Simulation summary

## CaCo2Si2 in I4/mmm, +1% uniaxial strain along [110]
HSE06 results
calculated E_gap: 0.00 eV

## tetragonal PbSr4S5 in I4/mmm
PET-MAD-S 1.6 (machine-learned potential) results
C44: 25.75 GPa
Hill-averaged Poisson ratio: 0.237
polycrystalline longitudinal sound velocity: 4.787 km/s
transverse wave speed cT in a polycrystalline solid: 2.810 km/s
elastic Debye temperature θD: 307.4 K

## tetragonal Al2Zn2Sr in I4/mmm
r2SCAN results
average volume per atom: 20.3 Å^3/atom

## rhombohedral Cd3BeS2Se2 in R3m
r2SCAN results
lowest zone-center optical phonon frequency (negative if imaginary): 28.49 cm-1
average ε∞: 5.819
polarization-averaged long-wavelength refractive index: 2.412

## tetragonal Li3SbTe4 in I-42m
PBEsol results
remark: doubtful
average ε∞: 8.777
polarization-averaged long-wavelength refractive index: 2.963

## Ir3Zn in I4/mmm
r2SCAN results
basal-plane ρλ: 9.302 10⁻¹⁶ Ω m²
ρ0λ along c: 13.57 10⁻¹⁶ Ω m²

## hexagonal CuAgBa2Sb2 in P-6m2, lattice parameters set to Ba2AgCuAs2 values
TASK results
density of states N(E) averaged over approximately EF ± 0.2 eV: 0.042 states/eV per atom

## Si3Ge2Sn in I-4m2, -2.4% uniaxial strain along [001]
PBEsol results
strain energy: 3.747 meV/atom
uniaxial stress (+ tensile, − compressive): -2.034 GPa

## β-cristobalite SiO2 in I-42d
HSE06 results
calculated E_gap: 7.71 eV
experiment: SiO2 (amorphous): band gap 8.8 eV (photoconductivity threshold taken as the gap)

## BiTeS in C2/m, +3.6% uniaxial strain along [010]
LDA results
average volume per atom: 29.6 Å^3/atom

## Ag2Au2Sn in Cm
vdW-DF-cx results
remark: doubtful: it includes the strain energy of another functional's geometry
enthalpy of formation: -0.07 eV per atom

## monoclinic InCoSi in P21/m
HSE06 results
remark: without LO-TO splitting
top zone-centre optical mode: 411 cm-1

## trigonal Ca2SrSe3 in P-3m1
GAM results
static dielectric constant: 13.8

## rhombohedral NbSi3C4 in R3m
PBEsol results
remark: without LO-TO splitting
top zone-centre optical mode: 820 cm-1

## SrPdO3 in P6322
PBEsol results
remark: without LO-TO splitting
top zone-centre optical mode: 610 cm-1

## cubic ordered Cd0.75Zn0.25Se in P-43m
PET-MAD-S 1.6 (machine-learned potential) results
isotropic average of the lattice thermal conductivity tensor at 300 K: 5.949 W m⁻¹ K⁻¹
average lattice thermal conductivity of the isotopically pure crystal at 300 K: 6.055 W m⁻¹ K⁻¹

## hexagonal HfSiC2 in P63mc
PET-OMat-S (machine-learned potential) results
C44: 21.84 GPa
Hill-averaged Poisson ratio: 0.367
polycrystalline longitudinal sound velocity: 5.514 km/s
transverse wave speed cT in a polycrystalline solid: 2.526 km/s
elastic Debye temperature θD: 357.1 K

## CuPN2 in I-42d, -1.6% biaxial strain in the (110) plane
LDA results
calculated minimum direct band gap: 2.099 eV

## Cu2GaAlOSe3 in P1
SevenNet-0 (machine-learned potential) results
average volume per atom: 19.3 Å^3/atom

## wolframite-type WZnO4, [001] axis strained by +2.4%, remaining dimensions unchanged
r2SCAN results
static dielectric constant: 20.0
experiment: unstrained WZnO4 (P2/c): static permittivity 15 (microwave permittivity)

## rhombohedral BiCaBaAsO6 in R3
MACE-MPA-0+D3(BJ) (machine-learned potential) results
K0: 124 GPa

## monoclinic AlGaS2Se in Cm, (100) in-plane biaxial strain of +1%, no out-of-plane cell relaxation
r2SCAN results
static dielectric constant: 8.3

## orthorhombic ordered VTa0.5Nb0.5C2 in Pmm2
PBEsol results
remark: without LO-TO splitting
top zone-centre optical mode: 688 cm-1

## monoclinic Ga2AlAg3O6 in C2/m, [001] axis strained uniaxially by +2%
CHGNet 0.3.0 (machine-learned potential) results
average volume per atom: 12.2 Å^3/atom

## Sr2AsI in R-3m
r2SCAN results
remark: doubtful: two programs disagree under PBEsol
lattice parameter c: 23.54 Å

## Ca2Co2BSi in Immm, -3% biaxial strain in the (100) plane, other dimensions held
PET-OMAD-S (machine-learned potential) results
remark: without LO-TO splitting
top zone-centre optical mode: 900 cm-1

## tetragonal NiRh in P4/mmm
LDA results
basal-plane ρλ: 4.014 10⁻¹⁶ Ω m²
ρ0λ along c: 4.190 10⁻¹⁶ Ω m²

## tetragonal FeP2 in I4/mcm
PBEsol+SOC results
density of states N(E) averaged over approximately EF ± 0.2 eV: 0.478 states/eV per atom

## monoclinic ZrS3 in P21/m, [100] axis strained by +2.25%, remaining dimensions unchanged
LC-ωPBE results
calculated minimum direct band gap: 6.915 eV
experiment: unstrained ZrS3 (ZrSe3 type, P21/m): smallest direct gap 2.57 eV (single crystal, E perpendicular to b, optical absorption)

## Pb3S2Se in I4/mmm
PBEsol results
enthalpy of formation: -0.54 eV per atom

## orthorhombic ordered Si0.5Ge0.5 in Pnnm
TASK results
calculated minimum direct band gap: 1.085 eV

## trigonal Hg2Cu2MgSr in P-3m1
LDA results
lowest zone-center optical phonon frequency (negative if imaginary): 54.10 cm-1